DFT results

[rev-vdW-DF2] WS2 in P-6m2: cell volume per atom = 19.7 A^3/atom; vs observed: WS2 (R3m): volume 17.74 Å³/atom (diffraction)
[TASK] tetragonal Al3B2P5 in I-4m2, constrained to the Al3B2As5 lattice: electron effective mass = 0.35 m₀
[PBEsol] hexagonal SrLa2Ag3Au3 in P-62m: enthalpy of formation = -0.52 eV/atom
[r²SCAN] TiPt4Al3 in P4/mmm: cell volume per atom = 14.7 A^3/atom
[r²SCAN] cubic ReNiSn in P-43m, at 15 gigapascals: cell volume per atom = 15.6 A^3/atom
[optB86b-vdW] V3PtB4 in Pmmm: electronic DOS in a window of about ±0.2 eV centered on the Fermi energy = 0.817 states/eV per atom
[PBEsol] orthorhombic Hf4Co2NiPt in Pmm2: electronic DOS in a window of about ±0.4 eV centered on the Fermi energy = 0.703 states/eV per atom
[HSE06+D3] alpha-KrF2, at 1.5 gigapascals: calculated minimum vertical band gap = 5.455 eV